Calculated properties

chromium fluoride Cr3F7 (No. 12) | r2SCAN+U | V/N 12.9 Å^3/atom
potassium sodium calcium bromide KNaCaBr4 (No. 74) | r2SCAN+rVV10 | V/N 35.0 Å^3/atom
Ti2NbMo (Fm-3m) | DFT (r2SCAN) | V/N 16.4 Å^3/atom
IrSeBr (P-3) | r2SCAN+D4 | V/N 22.2 Å^3/atom
BeTe (F-43m) | DFT (r2SCAN) | V/N 22.8 Å^3/atom
potassium palladium telluride K2PdTe2 (No. 71) | DFT (PBEsol) | V/N 31.8 Å^3/atom
silver tin selenide Ag4Sn3Se5 (No. 166) | DFT (PBE) | V/N 25.3 Å^3/atom
LuAsO3 (No. 148) | DFT (PBE) | V/N 19.0 Å^3/atom
beryllium chromium fluoride Be2CrF6 (No. 12) | r2SCAN+U | V/N 13.8 Å^3/atom
strontium yttrium copper sulfide SrYCuS3 (No. 63) | hybrid DFT (HSE06) | V/N 21.8 Å^3/atom
pyrite-type MgTe2 (Pa-3) | HSEsol | V/N 28.5 Å^3/atom; vs experiment: volume 28.89 Å³/atom (diffraction)
Co-Be compound CoBe3 (No. 139) | DFT (r2SCAN) | V/N 8.3 Å^3/atom
lead actinium manganese oxide PbAc2MnO6 (No. 225) | r2SCAN+U | V/N 14.5 Å^3/atom
sodium scandium fluoride Na3ScF6 (No. 14) | DFT (r2SCAN) | V/N 12.9 Å^3/atom; vs experiment: volume 13.20 Å³/atom (diffraction)
thallium mercury tin telluride Tl2HgSnTe4 (No. 121) | hybrid DFT (HSE06) | V/N 33.9 Å^3/atom; vs experiment: volume 31.54 Å³/atom (175 K, diffraction)
Li-Ga compound Li5Ga2 (No. 12) | DFT (r2SCAN) | V/N 15.6 Å^3/atom
Rb2K2O3 (No. 65) | DFT (r2SCAN) | V/N 26.3 Å^3/atom
Lu4C3N6Cl6 (No. 5) | DFT (PBE) | V/N 22.9 Å^3/atom
KCd2IO6 (R3) | DFT (r2SCAN) | V/N 14.3 Å^3/atom
cesium rubidium potassium bromide CsRb2K2Br5 (No. 71) | r2SCAN+rVV10 | V/N 39.5 Å^3/atom
nickel chromium selenide NiCr2Se4 (No. 12) | DFT (r2SCAN) | V/N 18.8 Å^3/atom
terbium chromium silicide TbCr2Si2 (No. 139) | DFT (PBE) | V/N 16.4 Å^3/atom
lithium nickel oxide Li3NiO4 (No. 92) | r2SCAN+U | V/N 8.0 Å^3/atom
CrHg3S2F6 (No. 164) | r2SCAN+rVV10 | V/N 17.8 Å^3/atom